Task: estimate the GGA-PBE result for NbTaAg$_{2}$O$_{6}$ (R3).
Answer: mean electron effective mass 0.84 electron masses

Task: estimate the PBEsol+U result for Mg$_{4}$GeSiO$_{8}$ (F$\bar{4}$3m).
Answer: hole mass (harmonic mean over directions) 2.089 m_e

Task: estimate the GGA-PBEsol result for ordered Ta$_{0.5}$Nb$_{0.5}$W (F$\bar{4}$3m) (pressurized to 6 GPa) (remark: without LO-TO splitting).
Answer: highest zone-center phonon frequency 246 cm⁻¹

Task: estimate the CHGNet 0.3.0 (machine-learned potential) result for Ti$_{2}$ZrHfO$_{8}$ (C222) (biaxially strained by +2% in the (100) plane).
Answer: energy relative to the unstrained cell 4.734 meV/atom and mean in-plane stress, positive in tension 2.988 GPa

Task: estimate the GGA-PBEsol result for ordered Si$_{0.5}$Sn$_{0.5}$ (P3m1) (biaxially strained by -0.5% in the (0001) plane).
Answer: energy relative to the unstrained cell 0.736 meV/atom and mean in-plane stress, positive in tension -0.745 GPa

Task: estimate the LDA (VWN) result for K3BrI2 (P4/mmm).
Answer: calculated smallest direct gap 3.258 eV

Experimentally, K3NbO8 (I-42m) has a highest zone-centre phonon of 840 cm⁻¹ (powder, room-temperature Raman).
Q: What does GGA-PBEsol give for K3NbO8 (I-42m) (remark: without LO-TO splitting)?
A: The highest zone-center phonon frequency is 911 cm⁻¹.

Q: What does rev-vdW-DF2 give for GeBi$_{3}$InTe$_{7}$ (P3m1)?
A: The formation energy is -0.2 eV per atom.

Q: What does r²SCAN give for SnZrO3 (Pm-3m) (started as Pmmm)?
A: The calculated band gap is 2.1 eV.

Experimentally, CdSe (F-43m) has a band gap of 1.67 eV (zincblende).
Q: What does HSE03 give for zinc-blende CdSe (F-43m)?
A: The calculated band gap is 1.3 eV.

Task: estimate the PET-OMAD-S (machine-learned potential) result for ordered Si$_{0.5}$Ge$_{0.5}$ (Pmma) (biaxially strained by -3% in the (010) plane).
Answer: volume 20 Å³ per atom

Q: What does GGA-PBEsol give for Li$_{2}$GeMoO$_{6}$ (R$\bar{3}$)?
A: The volume is 9 Å³ per atom.